Simulation summary

[DFT (PBEsol)] alpha-Cr: density of states within about 0.2 eV of the Fermi energy = 0.688 states/eV per atom, mean Fermi velocity ⟨v_F⟩ = 5.404 10⁵ m/s
[MACE-MPA-0+D3(BJ) (machine-learned potential)] ordered Sn0.5Ge0.5O2 (space group Cmmm), (010) slab, t_film = 10.0 Å: surface energy σ = 1.44 J m⁻²
[DFT (r2SCAN)] ordered In0.5Al0.5Sb0.25P0.25As0.5 (space group Pm), magnesium substitutional on indium (Mg_In) (next to 1 As, 1 P and 2 Sb), doped with 25% magnesium: unit-cell edge length a = 6.032 Å, lattice parameter b = 4.033 Å, c = 8.515 Å, mean dopant–neighbour distance over the 4 closest atoms = 2.684 Å, change in average atomic volume = -1.415 %
[GLLB-SC] 4H-GaSe: calculated electronic band gap = 1.73 eV [experiment: GaSe (P63mc): band gap = 3.5 eV (film, 1 layer, 77 K, scanning tunnelling spectroscopy)]
[PBEsol+D3(BJ)] Ga5N2As3 (space group Cm), neutral arsenic vacancy (V_As) (site 1 of 2), pure-element reservoirs, 30-atom supercell (remark: doubtful: it includes the strain energy of another functional's geometry): formation energy = 1.91 eV
[optB88-vdW] BiSbBr6 (space group R3), isolated sheet, 2 ML: E_vac − E_CBM = 4.72 eV
[DFT (PBEsol)] MnCdSSe (space group R3m): unit-cell edge length a = 3.776 Å, c = 18.72 Å
[DFT (PBEsol)] TaZr2HfS8, neutral sulfur vacancy (V_S) (site 2 of 4) in a sheet, cell size N_atoms = 24: separation of the outermost nuclei along the surface normal = 3.175 Å, mean outward relaxation of the nearest neighbours around the defect = 0.363 Å, maximum host-atom displacement = 0.436 Å
[DFT (r2SCAN)] MnP (space group Pnma), (100) slab, t_film = 7.8 Å (remark: doubtful: it includes the strain energy of another functional's geometry): surface energy σ = 2.77 J m⁻²
[DFT (PBE)] Cu3Sc (space group I4/mmm), (100) slab, t_film = 5.9 Å: density of states within about 0.2 eV of the Fermi energy = 0.590 states/eV per atom
[PET-OMAD-S (machine-learned potential)] In4Cu (space group Ccce), (110) slab, t_film = 8.2 Å: surface energy σ = 0.62 J m⁻²
[MACE-MPA-0 (machine-learned potential)] ordered In0.5Ga0.5Sb0.5As0.5 (space group P3m1), neutral indium vacancy (V_In), pure-element reservoirs, 36-atom supercell: formation energy = 1.67 eV